Calculations on Sr4ZnIn [P4/mmm] with PET-MAD-S 1.6 (machine-learned potential) yield a softest optical mode frequency at q = 0 (negative if unstable) of 32.25 cm^-1. Calculations on LaCo3Cu2 [P6/mmm] with GGA-PBEsol yield a magnetization M of 0.58 μB/atom. Calculations on cubic double perovskite Sr2MnTeO6 with HSE12s (remark: not the ground state) yield a V/N of 12.8 Å³ per atom. Calculations on RbMgAuSe2 [Cmme] with SOGGA (remark: doubtful) yield a directionally averaged hole effective mass (harmonic mean) of 0.521 m₀. Calculations on AgCuBr6 [P312] with PBEsol+SOC yield an average DOS within approximately ±0.2 eV of the Fermi level of 1.297 states/eV per atom. Calculations on SbInO3 [Pna21] with r²SCAN yield a directionally averaged hole effective mass (harmonic mean) of 1.661 m₀. Calculations on ZrHfNbN3 [P3m1] (-2.25% biaxial strain parallel to (0001)) with HSE03 (remark: without LO-TO splitting) yield a highest optical phonon frequency at Γ of 567 cm^-1. Calculations on KNa2Au3SbP [R3m] (+1.6% biaxial strain parallel to (0001)) with LDA yield a calculated band-gap energy of 0.34 eV. Calculations on BaSrZnAg [F-43m] with WC yield a V/N of 28.3 Å³ per atom. With WC, we obtain for Ti2NbSi2 [P4/mbm] an E_f of -0.82 eV atom⁻¹. With HISS+SOC, we obtain for CaLaAgSe3 [P21/m] a calculated band-gap energy of 2.04 eV. With GGA-PBEsol, we obtain for Cs3KMoWO8 [P3m1] a V/N of 21.5 Å³ per atom. Calculations on HfAuMg2 [F-43m] with HSE yield an average DOS within approximately ±0.2 eV of the Fermi level of 0.403 states/eV per atom, a Voigt–Reuss–Hill shear modulus of 40.72 GPa, an aggregate Young's modulus Y (VRH) of 106.3 GPa, an elastic constant C11 of 117.0 GPa, an elastic constant C12 of 78.24 GPa and an elastic constant C44 of 66.61 GPa. With GGA-PBEsol, we obtain for VCr [Pm-3m] (remark: without LO-TO splitting) a highest optical phonon frequency at Γ of 324 cm^-1. With r²SCAN, we obtain for In2GaP3 [P3m1] (-1.5% biaxial strain parallel to (0001)) (remark: without LO-TO splitting) a highest optical phonon frequency at Γ of 369 cm^-1. Calculations on TiTaC [P21/m] with r²SCAN yield an a of 4.921 angstrom, a unit-cell parameter b of 3.068 angstrom, a cell length c of 5.357 angstrom, a density of 9.893 g/cm^3, a mean nearest-neighbour distance of 2.143 angstrom and a lattice parameter β (conventional cell) of 91.53 deg. With optB88-vdW, we obtain for elpasolite cesium lithium yttrium chloride a V/N of 28.4 Å³ per atom. When it is measured, the volume is 28.82 Å³/atom (diffraction). Calculations on WC-type HfS [P-6m2] (+1.2% biaxial strain in the (11-20) plane) with GGA-PBEsol yield a V/N of 16.9 Å³ per atom. With PBEsol+DMFT, we obtain for WC-type niobium mononitride a maximum long-time d-shell magnetic moment in the paramagnetic phase of 0.031 μB and a maximum equal-time d-shell moment of 1.567 μB. Calculations on HfRh2Ga [I4/mmm] with mBEEF yield a V/N of 15.0 Å³ per atom. Calculations on SrLaAu2Ga2 [P-3m1] with GGA-PBEsol yield an average of the 12 shortest interatomic distances from the La site of 3.212 angstrom. Calculations on rock salt NaCl [Fm-3m] (+2.4% biaxial strain parallel to (110)) with G0W0+BSE yield a binding energy of the lowest Q = 0 exciton of 0.862 eV, a first bright exciton energy EX of 7.026 eV and a refractive index at 589 nm including excitonic effects of 1.660. Measurements on unstrained NaCl (Fm-3m) find an exciton binding energy of 0.9 eV. Measurements on unstrained NaCl (rocksalt, Fm-3m) find a refractive index of 1.544 (white light). Calculations on Hf4RuAlC2 [P-6m2] with vdW-DF3-opt2 yield a V/N of 15.6 Å³ per atom. Calculations on CaCu2GaGe [I4mm] with optB86b-vdW yield an average DOS within approximately ±0.2 eV of the Fermi level of 0.417 states/eV per atom. With PET-OMat-S (machine-learned potential), we obtain for C7Ge4Si [P3m1] (remark: doubtful: the cell is unstable against strain in DFT) a Voigt–Reuss–Hill shear modulus of 42.35 GPa, an aggregate Young's modulus Y (VRH) of 113.6 GPa, an elastic constant C11 of 323.0 GPa, an elastic constant C12 of 100.6 GPa, an elastic constant C13 of 8.80 GPa and an elastic constant C33 of 233.3 GPa. Calculations on Hf3ZnAl3Si2 [P-62m] with HSE yield a calculated band-gap energy of 0.00 eV. With r²SCAN, we obtain for La3FeO [Pm-3m] an average DOS within approximately ±0.4 eV of the Fermi level of 1.182 states/eV per atom, a spin polarization ratio near the Fermi energy of -22.34 % and a maximum atom-resolved spin moment of 3.480 μB. With r²SCAN, we obtain for Ti3Cd2 [R-3m] (lattice parameters set to Ti3Al2 values) (remark: without LO-TO splitting) a highest optical phonon frequency at Γ of 271 cm^-1. Calculations on KO8 [I4mm] with HSE yield a V/N of 16.0 Å³ per atom. With vdW-DF-cx, we obtain for PdCu4Sn [F-43m] an average DOS within approximately ±0.2 eV of the Fermi level of 0.481 states/eV per atom. With TM, we obtain for Ti4Al3 [P6/mmm] an average DOS within approximately ±0.2 eV of the Fermi level of 0.562 states/eV per atom. With SCAN+rVV10, we obtain for NaLiZnSe2 [P3m1] a V/N of 20.4 Å³ per atom.